At the DFT (PBE) level, ordered Cs0.5Na0.5Cl (R-3m, no. 166) shows a ΔEf of -1.87 eV/atom.

As measured, PtGe (Pnma) has a formation enthalpy of -90.79 kJ/mol (direct synthesis calorimetry). At the r2SCAN meta-GGA level, MnP-type platinum monogermanide (remark: doubtful: it includes the strain energy of another functional's geometry) shows a ΔEf of -0.48 eV/atom.